In experiments on unstrained BeO (P63mc), the band gap is 10.4 eV. When zinc blende beryllium oxide (ε_biax = +1.6% in the (111) plane, all other strains zero) is calculated with PBE0@PBE, the calculated E_gap is 9.2 eV.
In experiments on PdSi (Pnma), the volume is 14.51 Å³/atom (diffraction). When PdSi (I-4m2, tetragonal) is calculated with r²SCAN, the mean atomic volume is 16 Å³ per atom.
Measurements on ClFPb (P4/nmm) find a volume of 20.40 Å³/atom (diffraction). When matlockite ClFPb is calculated with GGA-PBE, the mean atomic volume is 21 Å³ per atom.
When a 2D sheet of Bi2FeSe4 is calculated with GGA-PBE (remark: doubtful), the work function is 4.3 eV.
When B3NP2 (P3m1, trigonal) is calculated with PET-OMAD-S (machine-learned potential), the VRH shear modulus G is 144.4 GPa, the Young's modulus (Voigt–Reuss–Hill average) is 348.6 GPa, the elastic tensor component C11 is 358.6 GPa, the elastic tensor component C12 is 127.7 GPa, the elastic tensor component C13 is 62.95 GPa and the elastic tensor component C33 is 576.0 GPa.
We ran GGA-PBEsol on Mn3Fe4Co (C2/m) (+2% uniaxial strain along [100]) (remark: doubtful) and found that its unit cell dimension a is 8.027 Å, its b-axis length is 5.481 Å, its lattice constant c is 5.638 Å, its ρ is 8.482 g/cm³, its nearest-neighbor distance averaged over all atoms is 2.416 Å and its d_min(Fe–first shell) is 2.416 Å.
When IrPtSi4Ti2 (Pm, monoclinic) (-3% equibiaxial strain in (100)) is calculated with LDA, the unit cell dimension a is 5.200 Å, the b-axis length is 3.812 Å, the lattice constant c is 5.413 Å, the ρ is 9.217 g/cm³, the nearest-neighbor distance averaged over all atoms is 2.448 Å and the d_min(Ti–first shell) is 2.525 Å.
When CoGeRuSi (Pm, monoclinic) is calculated with GGA-PBEsol, the density of states within about 0.2 eV of the Fermi energy is 0.606 states/eV per atom, the DOS spin polarization near E_F is -19.94 % and the largest single-site spin moment (m_max) is 0.535 Bohr magnetons.